PBEsol run on hexagonal PtCo4Fe in No. 191 finished: transverse acoustic velocity v_T in polycrystalline form = 2.777 km/s, Θ_D (elastic) = 410.4 K
r2SCAN run on orthorhombic InAl4P2Sb3 in No. 44, uniaxially strained by +0.75% along [001] finished: calculated E_g = 1.1 eV
OFR2 run on orthorhombic Ga2AgAu2Ni3 in No. 38 (remark: doubtful: it includes the strain energy of another functional's geometry) finished: enthalpy of formation = 0.0 eV atom⁻¹
vdW-DF-cx run on Pt2In3 in P-3m1, -4.5% uniaxial strain along [0001], other dimensions held finished: DOS near E_F (about ±0.2 eV) = 0.234 states/eV per atom, energy difference ΔE with respect to the unstrained lattice = 29.23 meV per atom, tension-positive uniaxial stress = -11.42 GPa
PET-OMat-S (machine-learned potential) run on tetragonal Zn4Pd4Mg in No. 139 finished: C44 = 61.70 GPa, isotropic Poisson ratio (VRH) = 0.340, v_L (polycrystal) = 4.409 km/s, transverse acoustic velocity v_T in polycrystalline form = 2.174 km/s, Θ_D (elastic) = 294.7 K
r2SCAN run on tetragonal Cu2SrSe4 in No. 88, (001) biaxial strain, ε_∥ = +3.6%, ε_⊥ = 0 finished: energy difference ΔE with respect to the unstrained lattice = 16.70 meV per atom, average in-plane normal stress (+ tensile, − compressive) = 2.848 GPa
HSE06 run on orthorhombic Cu3PdPt in No. 44, cell parameters taken from PtPdNi3 finished: DOS near E_F (about ±0.2 eV) = 0.302 states/eV per atom
rVV10 run on C6H9N3S2 in P21, +3% biaxial strain in the (001) plane, other dimensions held finished: electron band mass = 1.94 mₑ
MS-PBEl run on monoclinic SnHfCa2PN3 in No. 6 (remark: doubtful: it includes the strain energy of another functional's geometry) finished: enthalpy of formation = -0.7 eV atom⁻¹
PET-MAD-S 1.6 (machine-learned potential) run on trigonal Cu3Nb2Ti2 in No. 156 finished: C44 = 65.41 GPa, isotropic Poisson ratio (VRH) = 0.287, v_L (polycrystal) = 5.686 km/s, transverse acoustic velocity v_T in polycrystalline form = 3.107 km/s, Θ_D (elastic) = 420.8 K
r2SCAN run on tetragonal In4AlP3Bi2 in No. 119 finished: calculated E_g = 0.0 eV
r2SCAN run on orthorhombic Sn2GaIn2Mg in No. 72 (remark: doubtful) finished: DOS near E_F (about ±0.4 eV) = 0.342 states/eV per atom
HSE06 run on monoclinic MoCa2O5 in No. 5, biaxial ε_∥ = -0.75%, (001) plane finished: lattice parameter a = 10.41 Å, b-axis lattice constant = 4.324 Å, c-axis lattice parameter = 6.451 Å, crystal density = 3.539 g/cm^3, mean nearest-neighbour (NN) spacing = 1.945 Å, d_min(Ca–first shell) = 2.274 Å
r²SCANh run on alpha-tin(II) selenide in No. 62, uniaxially strained by +1.5% along [001] finished: calculated minimum vertical band gap = 1.591 eV [experiment: unstrained SnSe (orthorhombic layered Pmcn, Pnma): smallest direct gap = 1.05 eV (300 K, polarised white-light reflection/transmission)]
r2SCAN run on tetragonal FeLaGe3 in No. 107 finished: DOS near E_F (about ±0.2 eV) = 0.483 states/eV per atom
HSE06 run on tetragonal InNiAu2 in No. 139 finished: bulk modulus B_0 = 139 GPa